{"formula": "Pd-Cu-Zn compound PdCuZn2", "sg": "P4/mmm", "xc": "DFT-HSE06", "DOS within ~0.2 eV of E_F [states/eV per atom]": 0.284, "Fermi-surface average of v_F [10⁵ m/s]": 9.789}
{"formula": "mercury zinc telluride (HgZnTe2)", "sg": "P3m1", "xc": "LC-ωPBE", "computed direct gap E_g,dir [eV]": 5.088}
{"formula": "strontium magnesium oxide (SrMgO2)", "sg": "I41/amd", "xc": "r²SCAN+D3(BJ)", "mean electronic dielectric constant ε_∞": 3.454, "n_∞ (orientational average)": 1.858, "Δn (n_e − n_o)": -0.054}
{"formula": "Co-Cu-Al compound Co3CuAl4", "sg": "P4/mmm", "xc": "DFT-HSE06", "DOS within ~0.2 eV of E_F [states/eV per atom]": 0.240, "G_H [GPa]": 121.0, "Hill-averaged Young's modulus [GPa]": 295.3, "elastic stiffness c11 [GPa]": 330.2, "elastic stiffness c12 [GPa]": 106.9, "elastic stiffness c13 [GPa]": 117.0}
{"formula": "CaPd2PGe", "sg": "I4mm", "xc": "DFT-PBEsol", "computed bandgap [eV]": 0.00}
{"formula": "Sr-Au-Cu compound Sr2AuCu", "sg": "Fm-3m", "xc": "vdW-DF-cx", "lowest optical phonon frequency at Γ (imaginary shown as negative) [cm^-1]": 75.48}
{"formula": "Zr-Mg compound Zr2Mg", "sg": "I4/mmm", "case": "on the lattice of Zr2Cd", "xc": "DFT-PBEsol", "(ρλ)_ab [10⁻¹⁶ Ω m²]": 12.01}
{"formula": "tin gold iodide (Sn2AuI7)", "sg": "P-1", "xc": "MACE-MPA-0+D3(BJ) (machine-learned potential)", "volume [A^3/atom]": 37.7}
{"formula": "Sc3As2S", "sg": "P-3m1", "case": "+1.2% biaxial strain in the (0001) plane", "xc": "DFT-r2SCAN", "remark": "without LO-TO splitting", "highest-frequency Γ mode without LO–TO splitting [cm^-1]": 286}
{"formula": "niobium selenide (Nb2Se)", "sg": "P4/nmm", "xc": "rVV10", "DOS within ~0.2 eV of E_F [states/eV per atom]": 0.661, "G_H [GPa]": 40.70, "Hill-averaged Young's modulus [GPa]": 103.7, "elastic stiffness c11 [GPa]": 218.4, "elastic stiffness c12 [GPa]": 98.61, "elastic stiffness c13 [GPa]": 28.84}
{"formula": "zinc-blende AlAs", "sg": "F-43m", "xc": "PET-OMAD-S (machine-learned potential)", "ΔH_f [eV atom⁻¹]": -0.43, "observed": "formation enthalpy -27.8 kcal/mol (298 K)"}
{"formula": "lead silicide (Pb5Si3)", "sg": "Pm", "xc": "DFT (LDA)", "remark": "doubtful: it includes the strain energy of another functional's geometry", "ΔH_f [eV atom⁻¹]": 0.47}
{"formula": "Ba2FeAgO6", "sg": "Fm-3m", "xc": "DFT-HSE06", "remark": "not the ground state; doubtful: the cells may be in different spin or electronic states, so their differences needn't come from the stated change", "DOS within ~0.2 eV of E_F [states/eV per atom]": 0.172, "spin polarization near the Fermi level [%]": -15.22}
{"formula": "Ta-Rh-Ir compound TaRhIr2", "sg": "P4/mmm", "xc": "r²SCAN+rVV10+SOC", "DOS within ~0.2 eV of E_F [states/eV per atom]": 0.353, "Fermi-surface average of v_F [10⁵ m/s]": 6.207}
{"formula": "ZrSSe", "sg": "P3m1", "case": "+1% biaxial strain in the (0001) plane", "xc": "HSE12s", "computed bandgap [eV]": 1.42, "observed": "ZrSSe (P-3m1): band gap 1.46 eV (single crystal, n-type, approximate)"}
{"formula": "calcium magnesium cadmium oxide (CaMg2CdO4)", "sg": "Cmmm", "case": "+1.5% biaxial strain in the (001) plane", "xc": "DFT-r2SCAN", "remark": "without LO-TO splitting", "highest-frequency Γ mode without LO–TO splitting [cm^-1]": 571}
{"formula": "Cd3Au2Zn", "sg": "P4/mmm", "xc": "BLYP", "remark": "doubtful: it relaxed to a cell whose proportions differ from the given one's by over 8%", "DOS within ~0.2 eV of E_F [states/eV per atom]": 0.378}
{"formula": "Nb-Pd compound Nb2Pd", "sg": "Fmmm", "xc": "DFT-PBEsol", "lowest optical phonon frequency at Γ (imaginary shown as negative) [cm^-1]": 87.00}
{"formula": "Zr-Ag-Ga compound Zr4AgGa", "sg": "I422", "case": "-2.4% uniaxial strain along [100]", "xc": "DFT-PBEsol", "lowest optical phonon frequency at Γ (imaginary shown as negative) [cm^-1]": 92.23}
{"formula": "2H-SnS2", "case": "+2.4% uniaxial strain along [11-20], other dimensions held", "xc": "r²SCAN+D3(BJ)", "energy relative to the unstrained structure [meV atom⁻¹]": 5.120, "applied uniaxial stress (σ > 0 for tension) [GPa]": 2.975}
{"formula": "InGa3AsSb3", "sg": "Cm", "case": "at 6 GPa", "xc": "PET-MAD-S 1.6 (machine-learned potential)", "lowest optical phonon frequency at Γ (imaginary shown as negative) [cm^-1]": 41.50}
{"formula": "MnAg2", "sg": "P4/nmm", "case": "on the lattice of TiAg2", "xc": "PBEsol+SOC", "magnetic moment [μB per atom]": 1.16}
{"formula": "La-Au-Zn-Ga compound LaAuZnGa2", "sg": "I-4m2", "xc": "DFT-HSE06", "ΔH_f [eV atom⁻¹]": -0.67}
{"formula": "Zn2GeO4", "sg": "Cmmm", "xc": "DFT-HSE06", "volume [A^3/atom]": 10.5, "observed": "Zn2GeO4 (R-3): volume 13.41 Å³/atom (diffraction)"}